Task: estimate the DFT (r2SCAN) result for the (101) surface of K2MgSiO4 in C2221.
Answer: surface energy 0.89 J/m²

Task: estimate the DFT (r2SCAN) result for BeMoO4 in I-4.
Answer: energy of formation -2.36 eV per atom

Task: estimate the r2SCAN+U result for the (101) surface of KCuNiF6 in P4/nmm.
Answer: surface energy 0.52 J/m²

Q: What does r2SCAN+U+rVV10 give for Co2ClF3 in P2/m?
A: The volume is 13.3 Å³ per atom.

Q: What does the learned potential PET-MAD, at its own relaxed structure and not DFT's give for Ba2Bi3 in #71?
A: The volume in a learned potential, at its own relaxed structure is 39.22 Å³ per atom, the formation energy in a learned potential, at its own relaxed structures is -0.961 eV per atom and the energy above rivals in a learned potential, at its own relaxed structures is -23 meV per atom.
As measured, it has a volume of 38.43 Å³/atom (293 K, diffraction).

Task: estimate the DFT (r2SCAN) result for the (10-1) surface of Nb2V4O9 in P1.
Answer: surface energy 1.45 J/m²

Task: estimate the DFT (r2SCAN) result for Ca2Fe3O7 in P21.
Answer: theoretical band gap 0.63 eV

Q: What does DFT (r2SCAN) give for TiFe4Be8 in #139?
A: The net moment is 0.60 μB per atom.

Task: estimate the hybrid DFT (HSE06) result for Mg9SiSb2N2 in #164.
Answer: theoretical band gap 0.32 eV

Task: estimate the hybrid DFT (HSE06) result for LiCd2AlTe4 in #82.
Answer: volume 32.4 Å³ per atom

Task: estimate the r2SCAN+rVV10 result for TiTa2O7 in P21/c (no spin).
Answer: energy of formation -3.20 eV per atom

Q: What does BEEF-vdW give for PdPtZn2 in #139?
A: The density is 12.10 g/cm³, the energy above competing phases is -7 meV/atom and the states at Fermi level is 0.21 per eV per atom.

Task: estimate the DFT (r2SCAN) result for La2Cr2B3 in C2/m.
Answer: density 5.34 g/cm³, energy above competing phases 196 meV/atom, cohesive energy 4.93 eV/atom and states at Fermi level 0.52 per eV per atom

Q: What does DFT (r2SCAN) give for MnGe(10-10) in #194?
A: The surface energy is 1.25 J/m².

Q: What does r2SCAN+U give for NiAu2ZrO4 in #6 (remark: the magnetic order is undecided)?
A: The largest atomic moment is 1.63 μB, the magnetisation is 0.16 T, the size of the spin polarisation at Fermi level is 36 % and the lead of parallel spins over the best other order is 0.0 meV per magnetic atom.

Task: estimate the DFT (r2SCAN) result for Mg3SnO5 in #63.
Answer: energy of formation -2.50 eV per atom

Q: What does DFT (r2SCAN) give for Rb4NaGeO3(NH)(NH2) in #2?
A: The energy of formation is -1.04 eV per atom.

Q: What does DFT (r2SCAN) give for SrTaCu2As3 in C2?
A: The net moment is 0.00 μB per atom.

Task: estimate the DFT (r2SCAN) result for Al2B in #87.
Answer: volume 11.9 Å³ per atom

Q: What does DFT (r2SCAN) give for cubic Ag2O in Pn-3m?
A: The theoretical least direct gap is 0.24 eV.
When it is measured, the band gap is 1.4 eV (direct, approximate).

Task: estimate the r2SCAN+rVV10 result for Sr12Pb4Po3Te13 in #166.
Answer: net moment 0.00 μB per atom

Task: estimate the r2SCAN+rVV10 result for Ni2P2O6·10H2O in #8.
Answer: largest atomic moment 1.68 μB, magnetisation 0.00 T and lead of parallel spins over the best other order -3 meV per magnetic atom

Q: What does DFT (r2SCAN) give for Ta3Nb2Fe7 in #164?
A: The bulk modulus is 191 GPa.

Q: What does r2SCAN+rVV10, harmonic give for MoS4 in #1?
A: The lowest optical phonon at Γ (negative if imaginary) by r2SCAN is 21 cm⁻¹, the highest phonon at Γ without the LO shift by r2SCAN is 481 cm⁻¹, the lowest phonon among the waves that double the cell (negative if imaginary) by r2SCAN is -24 cm⁻¹, the most imaginary phonon (negative, or 0 if there is none) by r2SCAN is -24 cm⁻¹ and the top of the phonon spectrum by r2SCAN is 481 cm⁻¹.

Q: What does DFT (r2SCAN) give for Mn4AlSnGe in #129?
A: The volume is 15.7 Å³ per atom.

Task: estimate the hybrid DFT (HSE06) result for BaC2O4·H2O in #12.
Answer: theoretical band gap 4.83 eV

Task: estimate the HSE06 with spin-orbit coupling result for LiTl2CuSiTe4 in #21.
Answer: excess of the least direct gap over the band gap by HSE06 with spin-orbit coupling 0.02 eV and narrowing of HSE06's band gap by spin-orbit coupling 0.38 eV

Q: What does DFT (r2SCAN) give for Hf4CrC3P2 in #164?
A: The volume is 13.9 Å³ per atom.

Task: estimate the r2SCAN+rVV10 result for Tl3In2O5(OH)5(111) in #31 (remark: may be polar).
Answer: surface energy 1.16 J/m²

Q: What does DFT (r2SCAN) give for Tc7Al in #187 (no spin)?
A: The energy of formation is -0.08 eV per atom.

Q: What does r2SCAN+rVV10 give for chalcopyrite CdGeAs2(110) in #122?
A: The ionization potential is 5.25 eV.

Q: What does r2SCAN+rVV10 give for Ni3CdZn4 in #121?
A: The net moment is 0.00 μB per atom.